DFT (LDA) gives a C-for-B substitution (site 4 of 4) in B<sub>4</sub>CrW<sub>3</sub> (P1) (1 out of 16) a DOS near E<sub>F</sub> (about ±0.4 eV) of 0.454 states/eV per atom. DFT-PBEsol gives the (010) surface of CGeSiSn (Pmm2) (9.4 Å thin film) an electron work function of 4.5 eV. PET-OMat-S (machine-learned potential) predicts that AgAl<sub>2</sub>CuSe<sub>4</sub> (I-42m) (remark: without LO-TO splitting) has a highest-frequency Γ mode without LO–TO splitting of 371 cm-1. DFT-PBEsol predicts that the (100) surface of CuGe<sub>2</sub>PtSr (I-4m2) (8.6 Å thin film) has an electron work function of 3.8 eV. DFT-r2SCAN predicts that Al<sub>2</sub>CoCuNi (P3m1) has a DOS near E<sub>F</sub> (about ±0.2 eV) of 0.534 states/eV per atom. MACE-MPA-0 (machine-learned potential) gives a neutral Cu antisite on the Pd site in CuPdSn<sub>2</sub> (P-3m1) (pure-element reservoirs, 36-atom supercell) a formation enthalpy of 1.0 eV. DFT-HSE06 predicts that the (100) surface of gadolinium ditelluride (P4/nmm) (4.4 Å thin film) (remark: doubtful) has a conduction band minimum below the vacuum level of 5.2 eV. r2SCANh predicts that a W-for-Mo substitution (4-fold site) in triclinic disilver dimolybdate (1 out of 8) (remark: doubtful: the cell isn't fully relaxed) has a computed maximum bandgap in the neighbourhood of the Fermi energy of 2.762 eV and a computed energy of the lowest unoccupied state relative to the highest occupied state of 2.762 eV. In the lab, undoped Ag2Mo2O7 (P-1) shows a band gap of 2.63 eV (diffuse reflectance). DFT-PBEsol gives a Zn-for-Fe substitution (site 2 of 3) in Co<sub>3</sub>Fe<sub>6</sub>Ni<sub>2</sub>Pt (P4/mmm) (16.7% Zn substitution) a DOS near E<sub>F</sub> (about ±0.4 eV) of 0.960 states/eV per atom, a near-E<sub>F</sub> spin polarization of -65.43 %, a net μ<sub>spin</sub> per cell of 20.2 μ_B and a highest spin moment of any atom of 2.874 μ_B. DFT-r2SCAN predicts that LaLuW2O8 (C2) has a cell volume per atom of 13 A^3/atom. DFT (LDA) predicts that a Mo-for-Cr substitution (4-fold site) in Cr<sub>5</sub>MgSe<sub>8</sub> (I-4m2) (1 out of 10) (remark: doubtful: it includes the strain energy of another functional's geometry) has a substitution energy E<sub>sub</sub> of 1.6 eV. mBEEF gives a Pd-for-Ru substitution in RuSn<sub>2</sub> (I4/mcm) (1 out of 8) a DOS near E<sub>F</sub> (about ±0.4 eV) of 0.548 states/eV per atom. DFT-PBEsol predicts that a neutral Cd vacancy in Pb2CdS3 (P-3m1) (24-atom cell, from the pure elements) has a formation enthalpy of 2.3 eV. DFT (LDA) predicts that the (010) surface of CsPbAs (R3m) (6.5 Å film) has a conduction band minimum below the vacuum level of 2.6 eV. DFT-PBEsol gives a Sn-for-As substitution in AsNb<sub>3</sub>Se<sub>3</sub> (P6<sub>3</sub>/m) (1 out of 4) a substitution energy E<sub>sub</sub> of 2.0 eV. DFT-r2SCAN gives the (100) surface of F<sub>4</sub>KMoNaO<sub>2</sub> (P4/nmm) (9.0 Å thin film) a conduction band minimum below the vacuum level of 5.3 eV. r2SCAN+SOC gives the (110) surface of CuTi<sub>2</sub>W (P4/mmm) (8.9 Å thin film) a computed electronic band gap of 0.0 eV. rMS-RPBEl gives the (110) surface of Fe2PtAu (P4/mmm) (7.6 Å film) a DOS near E<sub>F</sub> (about ±0.2 eV) of 0.670 states/eV per atom, a near-E<sub>F</sub> spin polarization of -55.84 % and a highest spin moment of any atom of 3.178 μ_B. SOGGA gives La2Pd2Au3 (C2/m) a cell volume per atom of 21 A^3/atom. DFT-r2SCAN predicts that MgSc4AgZn2 (C2/m) has a cell volume per atom of 20 A^3/atom. DFT-HSE06 predicts that HZn2BO4 (P21) has a computed maximum bandgap in the neighbourhood of the Fermi energy of 4.880 eV and a computed energy of the lowest unoccupied state relative to the highest occupied state of 4.880 eV. In the lab, it shows a band gap of 5.33 eV (powder, 295 K, diffuse reflectance). mTASK predicts that the (11-20) surface of AuH<sub>2</sub>Li (R-3m) (4.7 Å thin film) has a computed electronic band gap of 3.4 eV. DFT-PBEsol gives Mo<sub>4</sub>Pd<sub>4</sub>VW<sub>7</sub> (I4mm) a computed electronic band gap of 0.0 eV. DFT-PBEsol gives Zr on a lattice site in elemental sodium (Im-3m) (1 out of 32) (remark: doubtful: the k-mesh, or the interpolation on it, may be too coarse) a DOS near E<sub>F</sub> (about ±0.4 eV) of 0.664 states/eV per atom. DFT-r2SCAN gives a neutral Y antisite on the Fe site in CFe<sub>2</sub>Si<sub>2</sub>Y<sub>2</sub> (C2/m) (pure-element reservoirs, 28-atom supercell) a formation enthalpy of 3.8 eV. DFT-HSE06 predicts that In substituting for Al in Ca3Al3Si2NbO14 (P321) (1 in 6) has an a of 8.088 Å, a lattice parameter c of 4.974 Å, a mean dopant-site bond length (CN = 4) of 2.062 Å and a change in average atomic volume of 3.080 %. PBEsol+DMFT predicts that manganese monoselenide (I-4m2) has a largest local d moment surviving at long times in the paramagnet of 4.796 μ_B and a largest instantaneous d-shell magnetic moment of 4.817 μ_B. r2SCAN+SOC gives a Ge-for-In substitution in BaCa<sub>2</sub>In<sub>2</sub>Mg<sub>2</sub> (R-3m) (1 out of 8) a substitution energy E<sub>sub</sub> of -0.3 eV. DFT (LDA) gives tin dichloride (C2/m) a m<sub>e</sub>* of 0.38 m_0. BEEF-vdW predicts that a (110) surface slab of MgPt<sub>2</sub>Y (thickness ≈ 7 Å, Al substituted for the outermost Mg) has a DOS near E<sub>F</sub> (about ±0.2 eV) of 0.359 states/eV per atom. PET-MAD-S 1.6 (machine-learned potential) gives Na2SnGeF4Br2 (Pm) an enthalpy of formation of -2.1 eV/atom. DFT (LDA) predicts that a Sb-for-S substitution in 2H-tantalum disulphide (P6<sub>3</sub>/mmc) (1 out of 16) (remark: doubtful: it includes the strain energy of another functional's geometry) has a substitution energy E<sub>sub</sub> of 2.5 eV.